First-principles data

Si at the O position (Si(O)) (site 1 of 2) in h-O3W in P6/mmm, no. 191 (dopant: Si, 11.1%) was studied in HSE, where its calculated widest gap near the Fermi level equals 0.672 eV and its calculated gap between filled and empty levels equals 0.000 eV. When O3W (P6/mmm) is measured, the band gap is 2.81 eV (nanostructure, UV-vis diffuse reflectance).

Within HSE, SnGe11 in P31m is found to have a calculated gap between filled and empty levels of 0.124 eV.

A (010)-cut slab of ruthenium tin selenide (RuSnSe) (~9 Å thick, indexed on the ordered crystal's axes, outermost Se replaced by Te) was studied in r²SCAN, where its density of states within about 0.2 eV of the Fermi level equals 0.601 states/eV per atom.

Within MS-B86bl, the (11-20) surface of PdAuIn in R-3m (8.8 Å film) is found to have a density of states within about 0.2 eV of the Fermi level of 0.341 states/eV per atom.

Neutral interstitial O (O(i)) in intermetallic Ca2MgZnBi4 in I-4m2, no. 119 (supercell of 32 atoms) was studied in GGA-PBEsol, where its density of states within about 0.4 eV of the Fermi level equals 0.252 states/eV per atom.

Within r2SCAN+rVV10, a neutral Se vacancy (next to 3 Ti) in TiMo3Se2Te6 in P3m1 (36-atom cell) is found to have a density of states within about 0.4 eV of the Fermi level of 0.157 states/eV per atom.

Within GGA-PBEsol, the (100) surface of ScNbPt2Sn2 in Pmn21 (4.4 Å film) is found to have a surface energy of 1.69 J/m².

Na2SbScSe4 in P2/m, no. 10 was studied in GGA-PBEsol (remark: doubtful), where its static dielectric constant equals 25.8.

Within HSE, the (10-10) face of kotulskite (PdTe) in P63/mmc, no. 194 (10.8 Å thin film) (remark: doubtful: it includes the strain energy of another functional's geometry) is found to have a surface energy of 0.40 J/m².

Within PET-OMat-S (machine-learned potential), Al2AsIn4N3P2 in R3, no. 146 is found to have an elastic constant C44 of 30.13 GPa, a highest zone-centre vibration of the computed cell of 488.5 cm⁻¹, a Poisson's ratio (Hill average) of 0.351, a Vickers hardness (empirical estimate) of 3.961 GPa, a longitudinal speed of sound in a polycrystal of 4.766 km/s and a transverse speed of sound in a polycrystal of 2.283 km/s.

A neutral Ga vacancy (site 5 of 7) in Ga7P3As4 in R3m (42-atom cell, from the pure elements) was studied in GGA-PBEsol (remark: doubtful), where its formation energy equals 4.22 eV.

The (101) surface of Ta4PtNi in P4/mcc (7.8 Å film) was studied in WC, where its density of states within about 0.2 eV of the Fermi level equals 0.937 states/eV per atom.

intermetallic TaPd in P4/nmm, no. 129 was studied in r²SCAN, where its volume equals 16.4 Å³ per atom.

silver telluride (Ag3Te2) in P-421m, no. 113 was studied in r²SCAN, where its formation energy equals -0.07 eV per atom.

Sc4MgZnGa2 in P4/mmm was studied in LDA, where its density of states within about 0.4 eV of the Fermi level equals 0.692 states/eV per atom.

Within OFR2, a neutral H interstitial in YSeF in Pnma (24-atom cell, from the pure elements) (remark: doubtful: it includes the strain energy of another functional's geometry) is found to have a formation energy of 1.96 eV.